DFT results

r2SCAN+SOC predicts that cubic Zn₂PtZr (space group F-43m) has a density of states within about 0.4 eV of the Fermi level of 0.374 states/eV per atom.
DFT-PBEsol predicts that Vac_O⁰ (site 2 of 2) in rhombohedral Ti₂ZnMnO₆ (space group R3) (40-atom host supercell, chemical potentials taken from the elemental phases) has a formation energy of 5.4 eV.
DD-PBE0 predicts that rutile SnO2 (space group P42/mnm) has a calculated widest gap near the Fermi level of 3.177 eV and a calculated gap between filled and empty levels of 3.177 eV. When it is measured, the band gap is 3.5 eV (rutile).
DFT-HSE06 gives Al substituting for Cd in Cu2CdGeSe4 (space group Pc) (1 in 4) a calculated gap between filled and empty levels of 0.000 eV.
HSE06+D3(BJ) gives monoclinic ReMn₃Ca₂O₁₆ (space group Cm) (remark: doubtful: it includes the strain energy of another functional's geometry) an energy of mixing from CaMn2O8 and CaRe2O8 in the P-3m1 structure of 0.689 meV/atom.
DFT-PBEsol predicts that the (100) face of tetragonal Ga₅PAs₄ (space group I-4m2) (slab thickness = 7.9 Å) has an electron affinity of 4.1 eV.
r2SCAN+rVV10+SOC predicts that Bi_Ti (next to 3 C and 1 N) in monoclinic Ti₈C₃N₂ (space group C2/m) (substitution level 1/16) has a density of states within about 0.4 eV of the Fermi level of 0.512 states/eV per atom.
DFT-HSE06 gives Vac_Ga⁰ (site 3 of 3) in triclinic Ga₃BAs₄ (space group P1) (32-atom host supercell, chemical potentials taken from the elemental phases) (remark: doubtful: it includes the strain energy of another functional's geometry) a formation energy of 3.6 eV.
DFT-PBEsol predicts that Ta substituting for Zr in Mg2ZrTiN4 (space group P2/m) (1 in 4) has a substitution energy of 0.5 eV.
DFT (LDA) gives the (001) face of monoclinic CuNi (space group C2/m) (slab thickness = 15.4 Å) (remark: doubtful: it includes the strain energy of another functional's geometry) a surface energy of 3.0 J/m².
vdW-DF predicts that Cu substituting for Pd in Rb2PdCl4F2 (space group C2/m) (1 in 4) has a net spin moment of the cell of 1.03 μB and a largest spin moment on one atom of 0.464 μB.
DSH predicts that Cu_Si (site 2 of 2) in kyanite (Al₂SiO₅) (space group P-1) (substitution level 1/8) (remark: doubtful) has a calculated widest gap near the Fermi level of 3.435 eV. Experiment gives undoped Al2SiO5 (kyanite, P-1) a band gap of 9.4 eV (300 K, normal-incidence specular reflectance).
DFT-r2SCAN predicts that the (001) surface of MgZn2 (space group C2/c) (4.8 Å film) has a density of states within about 0.2 eV of the Fermi level of 0.424 states/eV per atom.
DFT-PBEsol predicts that tetragonal NpLi₄O₅ (space group I4/m) has a shear modulus (Hill average) of 57.53 GPa, a Young's modulus (Hill average) of 141.9 GPa, an elastic constant C11 of 146.2 GPa, an elastic constant C12 of 46.15 GPa, an elastic constant C13 of 55.56 GPa and an elastic constant C33 of 201.7 GPa.
DFT-r2SCAN gives La2FePdO6 (space group R-3) (remark: not the ground state) a lattice constant a of 5.680 Å, a lattice constant c of 13.36 Å, a density of 7.157 g/cm³, a mean distance to the nearest neighbour of 2.075 Å and a shortest distance between two atoms of 1.983 Å.
WC gives a (001)-cut slab of PdTiP (ca. 11 Å thick, in the ordered crystal's own setting) a density of states within about 0.2 eV of the Fermi level of 0.912 states/eV per atom.
DFT-HSE06 predicts that the (010) face of monoclinic SnIn₂Au₃ (space group P2₁/m) (slab thickness = 3.8 Å) has a work function of 4.2 eV.
vdW-DF3-opt1 predicts that the (100) surface of Tl4InBr5 (space group I4/m) (20.7 Å film) has an ionization energy of 5.4 eV.
TASK gives the (101) face of tetragonal Fe₄Mo (space group I4/mmm) (slab thickness = 8.4 Å) (remark: doubtful) a work function of 3.6 eV.
TM gives Fe_Ti (8-fold site) in hexagonal Ti₅Ge₃ (space group P6₃/mcm) (substitution level 1/20) a density of states within about 0.4 eV of the Fermi level of 0.742 states/eV per atom, a spin polarisation near the Fermi level of 0.72 % and a largest spin moment on one atom of 2.121 μB.
DFT-r2SCAN predicts that Ag2ZnSiS2Se2 (space group P1) has a hole mass (harmonic mean over directions) of 1.029 m_e.
rev-vdW-DF2 gives Re_Ti in rock salt TiC (space group Fm-3m) (substitution level 1/16) a density of states within about 0.4 eV of the Fermi level of 0.271 states/eV per atom.
GAM predicts that Se_S (site 3 of 3) in monoclinic Pt₂S₃ (space group C2/m) (substitution level 1/18) has a density of states within about 0.4 eV of the Fermi level of 0.242 states/eV per atom.
optB88-vdW predicts that beta-MgMoO4 (space group C2/m) has a calculated widest gap near the Fermi level of 3.651 eV and a calculated gap between filled and empty levels of 3.651 eV. In experiments on MgMoO4 (C2/m), the band gap is 4.97 eV (single crystal, optical absorption edge).
PET-MAD-S 1.6 (machine-learned potential) predicts that tetragonal LuYCl₅F (space group I4mm) has a volume of 32 Å³ per atom.
vdW-DF2 predicts that Cd2Hg3ZnSe6 (space group P3m1) has a calculated gap between filled and empty levels of 0.000 eV.
DFT-HSE06 gives the (010) face of orthorhombic NiCa₂ (space group Pnma) (slab thickness = 5.9 Å) a work function of 2.8 eV.
DFT-HSE06 predicts that Ta substituting for Co in C15 TiCo2 (space group Fd-3m) (1 in 16) has a substitution energy of -0.8 eV.
DFT-r2SCAN gives Pb_Si in cubic Fe₂MnSi (space group Fm-3m) (substitution level 1/8) (remark: doubtful: the run may have ended in a false, metastable or unconverged electronic or spin state) a density of states within about 0.4 eV of the Fermi level of 0.927 states/eV per atom, a spin polarisation near the Fermi level of -28.58 %, a net spin moment of the cell of 49.38 μB and a largest spin moment on one atom of 2.727 μB.
DFT-r2SCAN predicts that In_Sn in monoclinic SnLa₂SrO₆ (space group P2₁/c) (substitution level 1/4) has a net spin moment of the cell of 1 μB and a largest spin moment on one atom of 0.154 μB.
DFT-PBEsol gives the (010) face of orthorhombic SnBa₂Ge (space group Amm2) (slab thickness = 5.2 Å) a surface energy of 0.6 J/m².
HISS predicts that orthorhombic Cu₅PdY₆ (space group Cmmm) has a calculated band gap of 0.0 eV.